Simulation summary

Within PBE, Li₄AgBr₅ (space group I4/mmm) is found to have a length of lattice vector a of 3.974 Å, a cell parameter along the c axis of 28.13 Å, a ρ_calc of 4.002 g/cm3, an average distance from each atom to its closest neighbor of 2.734 Å, a shortest center-to-vertex distance in the Br coordination polyhedron of 2.714 Å and a longest Br–neighbour distance in the first coordination sphere of 2.963 Å. LaAg3Si2 (space group P6/mmm) was studied in r2SCAN, where its density of states within about 0.2 eV of the Fermi energy equals 0.387 states/eV per atom. theta-alumina (space group C2/m) (biaxially strained by -1.6% in the (001) plane) was studied in SCAN, where its reciprocal of the direction-averaged inverse hole effective mass equals 3.810 m₀. GaAl₂P₃ (space group Cc) (biaxially strained by +1.2% in the (010) plane) was studied in PBE, where its atomic volume equals 21.2 Å³/atom. Within PBE+U, MgFe₅O₈ (space group Imm2) is found to have a length of lattice vector a of 6.073 Å, a lattice constant b of 6.077 Å and a cell parameter along the c axis of 8.534 Å. Within revPBE, Pt₆GeSi₂ (space group P-6) (pressurized to 9 GPa) is found to have a density of states within about 0.2 eV of the Fermi energy of 0.214 states/eV per atom. Experimentally, LuTaO4 (P2/c) has a volume of 11.92 Å³/atom (diffraction). lutetium tantalate (space group P-4m2) was studied in r2SCAN, where its atomic volume equals 11.0 Å³/atom. ordered Sn₀.₅Ge₀.₅Se (space group Pmn2₁) (biaxially strained by -0.75% in the (010) plane) was studied in HSE06, where its calculated Eg (direct) equals 1.147 eV.